Computed values

## trigonal C3HfTiW (space group P3m1, #156)
PET-OMAD-S (machine-learned potential) results
C44: 204.2 GPa
VRH Poisson's ratio: 0.236
polycrystalline longitudinal elastic wave velocity vl: 6.654 km/s
polycrystalline shear wave velocity: 3.910 km/s
θD^el: 585.5 K

## trigonal NTaV (space group P3m1, #156)
DFT (PBEsol) results
density: 11.53 g/cm3
average nearest-neighbor distance ⟨dNN⟩: 2.049 Å
a-axis length: 2.985 Å
c: 4.592 Å
mean distance d_avg of the 6 nearest atoms from the N site: 2.072 Å

## beta-HgS (space group F-43m)
DFT (PBEsol) results
polycrystalline longitudinal elastic wave velocity vl: 3.279 km/s
polycrystalline shear wave velocity: 1.449 km/s
θD^el: 165.3 K
expt.: HgS (cinnabar, P3121): longitudinal speed of sound 2.4 km/s, transverse speed of sound 1.27 km/s; HgS (phase not stated): Debye temperature 152 K (calorimetric, extrapolated to 0 K)

## tetragonal Cd2HgS2Se (space group I-4m2, #119)
DFT (PBEsol) results
calculated direct band gap: 0.266 eV

## orthorhombic MoNSiW (space group Pmm2, #25), cell parameters taken from WMoCSi
r2SCAN+SOC results
DOS near EF (about ±0.2 eV): 0.413 states/eV per atom
average band velocity magnitude at EF: 4.050 10⁵ m/s

## 3C-SiC (space group F-43m)
DFT (PBE) results
conduction-band effective mass: 0.29 m_0
expt.: electron mass 0.31 m_e (zincblende)

## rock-salt MgS (space group Fm-3m, #225)
MACE-MPA-0 (machine-learned potential) results
atomic volume: 17.7 Å^3/atom
expt.: volume 17.61 Å³/atom (diffraction)

## AuCu3-type LuPd3
DFT (r2SCAN) results
DOS near EF (about ±0.2 eV): 0.543 states/eV per atom
average band velocity magnitude at EF: 4.404 10⁵ m/s